DFT results

1. NaAgH2S2 (Pccm): mBJ calculated Eg (direct) 3.874 eV
2. InScNP (P3m1): hybrid DFT (HSE06) calculated Eg (direct) 1.632 eV
3. β-tridymite SiO2 (P63/mmc), +2.4% axial strain along [11-20] at fixed cross-section: DFT (PBEsol) calculated Eg (direct) 5.269 eV [observed: unstrained SiO2 (P42/mnm): optical gap = 8.75 eV (single crystal, 290 K, optical absorption threshold)]
4. tungsten molybdenum telluride W3MoTe8 (P-6m2): DFT (r2SCAN) calculated Eg (direct) 0.939 eV
5. Mg2SnSiN4 (I-4): HSE06@PBE calculated Eg (direct) 3.834 eV
6. AgLiClBr (P3m1), +3% (10-10) biaxial strain: HSE06@PBE calculated Eg (direct) 3.316 eV
7. GaAlAsSb (R3m), fixed GaAlPSb cell: DFT (PBEsol) calculated Eg (direct) 0.445 eV
8. WSSe, sheet, -0.8% biaxial strain in its plane: DFT (r2SCAN) calculated Eg (direct) 1.907 eV
9. MgGa2GeN4 (I-4), +1.5% biaxial strain in the (110) plane: PBE+D3(BJ) calculated Eg (direct) 1.760 eV
10. sodium silver telluride Na5AgTe3 (P-62m): DFT (LDA) calculated Eg (direct) 0.538 eV
11. Ga3PAs2 (Imm2), +1.12% shear strain between [010] and [100]: DFT (PBEsol) calculated Eg (direct) 0.829 eV
12. gallium aluminum antimonide GaAl3Sb4 (P-4m2): DFT (LDA) calculated Eg (direct) 0.846 eV
13. RbKMg2F6 (Fm-3m): DFT (r2SCAN) calculated Eg (direct) 8.327 eV
14. potassium niobium selenide KNbSe2 (P63/mmc), -2% (0001) biaxial strain: HSE06@PBE calculated Eg (direct) 1.696 eV
15. GeC4Si3 (P3m1), at a pressure of 20 GPa: HSE06@PBE calculated Eg (direct) 3.702 eV
16. zincblende GaAs, +3% axial strain in the [110] direction: DFT (PBE) (remark: doubtful: the gap is so narrow that the bands may be crossed or inverted) calculated Eg (direct) 0.081 eV [observed: unstrained GaAs (zincblende, F-43m): band gap = 1.42 eV (300 K, spectroscopic ellipsometry)]
17. scandium gallium nitride ScGaN2 (R-3m): GW (G0W0@PBE) calculated Eg (direct) 3.943 eV
18. MgZnSSe (P3m1): DFT (r2SCAN) calculated Eg (direct) 2.471 eV
19. potassium tantalum niobium oxide K3TaNb2O9 (Cmmm), -0.5% axial strain in the [010] direction: DFT (LDA) calculated Eg (direct) 1.861 eV
20. W2S3Se, nanosheet, under an in-plane biaxial strain of +2%: rSCAN calculated Eg (direct) 1.593 eV
21. cubic HfO2 (Fm-3m): DFT (r2SCAN) calculated Eg (direct) 4.364 eV [observed: HfO2 (phase not stated): smallest direct gap = 5.9 eV]
22. aluminum gallium selenide AlGaSe3 (R32): HSE06@PBE (remark: doubtful: the step to a band edge, which was taken from another method's bands, may not hold here) calculated Eg (direct) 1.004 eV
23. lanthanum niobium oxide La3NbO7 (Cmcm), -1.5% axial strain in the [100] direction: vdW-DF calculated Eg (direct) 3.048 eV
24. Zr3Ge3N8 (R3), -1% (0001) biaxial strain: HSE06@PBE calculated Eg (direct) 3.562 eV